Computed values

Calculations on zinc-blende CdTe (-2% biaxial strain in the (111) plane) with vdW-DF2 yield a volume per atom of 38.4 Å^3/atom. Experiment gives unstrained CdTe (F-43m) a volume of 34.01 Å³/atom (diffraction).
With SOGGA, we obtain for Li2BaSbP [I4mm] a volume per atom of 22.3 Å^3/atom.
With r²SCAN, we obtain for SbNO [Cc] (+0.5% biaxial strain in the (001) plane) a volume per atom of 20.3 Å^3/atom.
Calculations on Mg2Pd3Sn [P-3m1] with r²SCAN+SOC yield a volume per atom of 16.4 Å^3/atom.